Q: What does HSE06 hybrid DFT give for Pt2AgAuGa4 in Pm (+2% biaxial strain in the (010) plane, other dimensions held) (remark: doubtful)?
A: The strain energy E$_{s}$ is 10.51 meV atom⁻¹.

Q: What does optB88-vdW give for C10H10AgN2S8 in P-1?
A: The electronic density of states near the Fermi level (within about 0.4 eV) is 0.183 states/eV per atom.

Task: estimate the RPA@r²SCAN result for A15 V3Si in Pm-3n (remark: doubtful: it includes the strain energy of another functional's geometry).
Answer: E$_{form}$ -0.43 eV atom⁻¹
Measurements on V3Si (Pm-3n) find a formation enthalpy of -36 kcal/mol (298 K).

Q: What does r²SCAN+SOC give for AlS$_{3}$Y$_{4}$ in I4/mmm?
A: The E$_{form}$ is -1.82 eV atom⁻¹.

Task: estimate the HSEsol+SOC result for MgHfPtZn in P42/mmc (+3.6% biaxial strain in the (001) plane).
Answer: electronic density of states near the Fermi level (within about 0.2 eV) 0.347 states/eV per atom and average in-plane normal stress (+ tensile, − compressive) 7.713 GPa

Q: What does r²SCAN+rVV10 give for orthorhombic lead(II) oxide?
A: The electron effective mass m* is 0.33 m₀.

Task: estimate the PET-MAD-S 1.6 (machine-learned potential) result for Be$_{4}$CdTe$_{5}$ in P3m1.
Answer: E$_{form}$ -0.43 eV atom⁻¹

Q: What does BLYP give for L12 TiPd3 in Pm-3m?
A: The E$_{form}$ is -0.62 eV atom⁻¹.
In experiments on TiPd3 (P63/mmc), the formation enthalpy is -260 kJ/mol, or -0.674 eV per atom.

Q: What does GGA-PBEsol give for AgCr$_{3}$S$_{8}$ in C2/m?
A: The E$_{form}$ is -0.27 eV atom⁻¹.

Task: estimate the GGA-PBEsol result for GeNi$_{5}$ in Cmme (ferromagnetically ordered).
Answer: E$_{form}$ -0.20 eV atom⁻¹

Q: What does MS0 give for Al$_{5}$ScTi$_{4}$ in P4/mmm (in the ScTi$_{4}$In$_{5}$ lattice)?
A: The net spin moment is 0.14 μB/atom.

Task: estimate the PET-MAD-S 1.6 (machine-learned potential) result for AsGa$_{2}$In$_{2}$N$_{3}$ in Pm.
Answer: Voigt–Reuss–Hill shear modulus 28.42 GPa, Hill-averaged Young's modulus 76.76 GPa, ν$_{VRH}$ 0.350, longitudinal sound velocity v$_{l}$ (polycrystalline) 4.676 km/s, aggregate shear-wave velocity V$_{S}$ 2.244 km/s and Θ$_{D}$ (elastic) 287.3 K

Q: What does GGA-PBEsol give for Ge$_{2}$NbSi$_{4}$W$_{2}$ in Fmm2 (remark: without LO-TO splitting)?
A: The maximum zone-center phonon frequency (no LO-TO splitting) is 390 cm⁻¹.

Q: What does GGA-PBEsol give for KRb2Ag3BiSb in R3m?
A: The calculated density is 5.522 g/cm^3, the mean distance to the closest neighbouring atom is 3.098 Å, the lattice parameter a is 6.287 Å, the c-axis length is 22.78 Å and the mean distance d$_{avg}$ of the 18 nearest atoms from the K site is 4.105 Å.

Q: What does GGA-PBEsol give for Si5C3 in P-4m2?
A: The cell volume per atom is 13.1 A^3/atom.

Task: estimate the BEEF-vdW result for FeRhNi4 in Amm2 (+1% biaxial strain in the (001) plane).
Answer: net spin moment 1.05 μB/atom